Simulation summary

* Be₂CaP₂ (P3̄m1, No. 164): DFT (PBEsol) (remark: doubtful) electron effective mass m* 0.42 m0
* Ta (Im-3m), -1.5% biaxial strain in the (001) plane: DFT (PBEsol) average volume per atom 17.5 Å^3/atom [experiment: unstrained Ta (Im-3m): volume = 18.01 Å³/atom (diffraction)]